DFT results

crystal & space group & system & theory & volume [Å³/atom] & experiment \\
\hline
V3MnCP2 & P-62m & - & GGA-PBE & 11.6 & - \\
SrCaPI & Pmm2 & - & GGA-PBEsol & 41.3 & - \\
hexagonal manganese monotelluride & - & +1.6% isotropic strain within the (0001) plane & GGA-PBE & 23.9 & unstrained MnTe (P63/mmc): volume = 25.70 Å³/atom (300 K, diffraction) \\
ordered Sc₀.₅In₀.₅N & P3m1 & -1.5% isotropic strain within the (0001) plane & GGA-PBE & 15.2 & - \\
TiMoCo & Ima2 & +1.2% isotropic strain within the (100) plane & EAM (force field) & 15.0 & - \\
TiMo₂SnS₈ & C2/m & -0.8% isotropic strain within the (001) plane & GFN1-xTB (tight binding) & 19.1 & - \\
MgSn3 & Cmmm & - & SevenNet-0 (machine-learned potential) & 26.2 & - \\
Zr₃WRu₂Si₃ & Amm2 & +3% isotropic strain within the (001) plane & GGA-PBE & 16.9 & - \\